DFT results

wurtzite CdS in P63mc, no. 186 / PBEsol / calculated band gap 1.08 eV [experiment: band gap 2.4 eV (greenockite)]
GaAl2As3 in I-4m2 / HSE06@PBE / calculated band gap 2.01 eV
B3 AlP, -2% [001] uniaxial strain / HSE06@PBE / calculated band gap 2.12 eV [experiment: unstrained AlP (F-43m): band gap 2.45 eV (300 K, indirect)]
rutile GeO2 in P42/mnm, no. 136, under an applied pressure of 3 GPa / HSE06@PBE / calculated band gap 3.57 eV [experiment: GeO2 (rutile, P42/mnm) at ambient pressure: band gap 4.68 eV]
Li2O in Fm-3m, +2.4% biaxial strain in the (111) plane / GW (G0W0@PBEsol) / calculated band gap 7.19 eV [experiment: unstrained Li2O (Fm-3m): optical gap 6.6 eV (optical absorption)]
rock salt RbCl / GW (G0W0@LDA) / calculated band gap 7.83 eV [experiment: band gap 8.2 eV (NaCl type)]
F1 Sb1 Sr1 Zn1 in P4/nmm, no. 129 / HSE06 / calculated band gap 0.64 eV
alpha-GeTe in R3m, no. 160, -3% equibiaxial strain in (0001), other strain components zero / HSE06 (remark: doubtful: so small a gap may close between the k-points) / calculated band gap 0.09 eV [experiment: unstrained GeTe (R3m): optical gap 0.8 eV (crystalline, approximate absorption edge, probably Burstein-shifted above the true gap)]
chalcopyrite CuGaTe2 in I-42d, no. 122 / PBEsol / calculated band gap 0.35 eV [experiment: band gap 1.23 eV (chalcopyrite)]
wurtzite ZnS in P63mc, no. 186, -3% equibiaxial strain in (11-20), other strain components zero / HSE06@PBE / calculated band gap 3.79 eV [experiment: unstrained ZnS (2H, P63mc): band gap 3.91 eV (2 K, gap at Gamma)]
zinc blende ZnO, under uniaxial strain of -4.5% in the [111] direction, other dimensions fixed / PBE0 / calculated band gap 3.14 eV [experiment: unstrained ZnO (zinc blende, F-43m): band gap 3.27 eV]
antifluorite Be2C / PBE / calculated band gap 1.18 eV